Simulation summary

compound; symmetry; method; result; measured
Ag2HgSnTe2S2; C2; DFT-HSE06; "calculated smallest valence-to-conduction band separation at the same k-point 0.75 eV; calculated band gap with SOC 0.63 eV"; -
GaO6Y3; Cmc2_1; DFT-HSE06; "calculated smallest valence-to-conduction band separation at the same k-point 5.57 eV; calculated band gap with SOC 5.44 eV"; band gap 5.49 eV (powder, UV-visible absorption)
As3PSn2Zn2; C2; DFT-HSE06; "calculated smallest valence-to-conduction band separation at the same k-point 0.98 eV; calculated band gap with SOC 0.89 eV"; -
calcium tellurite; P2_1; DFT-HSE06; calculated smallest valence-to-conduction band separation at the same k-point 4.42 eV; -